How well do first-principles methods describe BaIr2In9 (P6/mmm)?

Lattice constant a
- calculated, r2SCAN: 8.919 Å
- measured: 8.855 Å (293 K, diffraction)

Volume
- calculated, PBEsol: 24.26 Å³/atom
- calculated, MACE-MPA-0 (machine-learned potential): 25.3 Å³/atom
- calculated, r2SCAN+rVV10: 24.45 Å³/atom
- calculated, r2SCAN: 24.87 Å³/atom
- measured: 24.16 Å³/atom (293 K, diffraction)

Lattice constant c
- calculated, r2SCAN: 4.327 Å
- measured: 4.27 Å (293 K, diffraction)